Calculated properties

GGA-PBEsol gives Rb3O4F [I4/mmm] a volume of 19.8 Å³ per atom.
GGA-PBEsol gives Zr₃Mg [No. 47] a volume of 21.8 Å³ per atom.
HISS predicts that AgTlSe₂ [No. 166] (biaxially strained by +2.4% in the (112̄0) plane) (remark: doubtful: the cells may differ in a second way, such as a distortion that only some of them made, so their differences needn't come from the stated change) has a volume of 24.8 Å³ per atom. Measurements on unstrained AgTlSe2 (P-31m) find a volume of 28.01 Å³/atom (diffraction).
r²SCAN predicts that RuMo₃CN [No. 44] has a volume of 12.1 Å³ per atom.
MACE-MPA-0 (machine-learned potential) gives Cr₂MoFe [No. 166] a volume of 13.0 Å³ per atom.
N12 gives AgGaSe2 [Amm2] a volume of 22.8 Å³ per atom. Measurements on AgGaSe2 (I-42d) find a volume of 24.42 Å³/atom (diffraction).
r²SCAN+D3(BJ)-ATM+SOC predicts that SrCaMgPBi [No. 36] has a volume of 28.8 Å³ per atom.
r²SCAN predicts that Rb₂ZnCl₂Br₂ [No. 139] has a volume of 30.2 Å³ per atom.
MACE-MPA-0 (machine-learned potential) predicts that Na₂ZnSiSe₄ [No. 121] has a volume of 23.7 Å³ per atom.
GGA-PBEsol gives CaLaPt₄ [No. 216] a volume of 18.9 Å³ per atom.
WC predicts that Ti₃ZnC₂ MAX phase has a volume of 12.3 Å³ per atom.
HSE predicts that CrCo₂Ga [No. 139] (remark: doubtful) has a volume of 13.6 Å³ per atom. In experiments on CrCo2Ga (Fm-3m), the volume is 12.23 Å³/atom (diffraction).
r²SCAN gives ZrNbCSi [No. 164] a volume of 15.0 Å³ per atom.
r²SCAN predicts that ordered BeTe₀.₇₅Se₀.₂₅ [No. 38] (biaxially strained by +2% in the (010) plane) has a volume of 22.8 Å³ per atom.
N12 predicts that Heusler Co2MnGa [Fm-3m] (-1% biaxial strain in the (111) plane) has a volume of 11.1 Å³ per atom.
optPBE-vdW gives MgLa₂SnO₆ [No. 148] (+2.4% axial strain in the [0001] direction) a volume of 13.5 Å³ per atom.
HISS gives SnSi4Ge2C [Cm] (-3% biaxial strain in the (001) plane) a volume of 18.2 Å³ per atom.
PET-MAD-S 1.6 (machine-learned potential) predicts that GaAl₅ [No. 164] has a volume of 16.1 Å³ per atom.
HSE gives ordered In₀.₆Ga₀.₄As₀.₄Sb₀.₆ [No. 160] a volume of 29.9 Å³ per atom.
r²SCAN gives CoSn [No. 63] a volume of 16.7 Å³ per atom.
r²SCAN+rVV10 predicts that ordered Sc₀.₈₇₅Ga₀.₁₂₅N [No. 65] has a volume of 11.1 Å³ per atom.
PET-OMat-S (machine-learned potential) gives TiAgSn [No. 216] (remark: not the ground state) a volume of 21.4 Å³ per atom.
r²SCAN predicts that CdGa₂S₄ [No. 111] has a volume of 22.7 Å³ per atom. Measurements on CdGa2S4 (I-4) find a volume of 22.37 Å³/atom (diffraction).
PET-OMAD-S (machine-learned potential) predicts that Ti₂Zr₃WC₃ [No. 156] has a volume of 14.6 Å³ per atom.
DFT-LDA gives KNa₂H₃ [No. 71] a volume of 15.9 Å³ per atom.
r²SCAN gives ThNF [No. 166] a volume of 15.7 Å³ per atom.
GGA-PBEsol gives HfInSeS [No. 160] a volume of 22.9 Å³ per atom.
MS-PBEl predicts that C15 TiCo₂ (biaxially strained by +3% in the (110) plane) has a volume of 12.3 Å³ per atom. In experiments on unstrained TiCo2 (Fd-3m), the volume is 12.55 Å³/atom (diffraction).
r²SCAN+rVV10+SOC predicts that AgTlSnCl₅F [No. 1] has a volume of 25.7 Å³ per atom.
DFT-LDA gives Ge₆SSe₃Te₂ [No. 25] a volume of 22.6 Å³ per atom.
r²SCAN+SOC predicts that Be₂PbS₃ [No. 164] has a volume of 16.4 Å³ per atom.
rVV10 gives W2Nb2Te5Se3 [Pm] a volume of 25.5 Å³ per atom.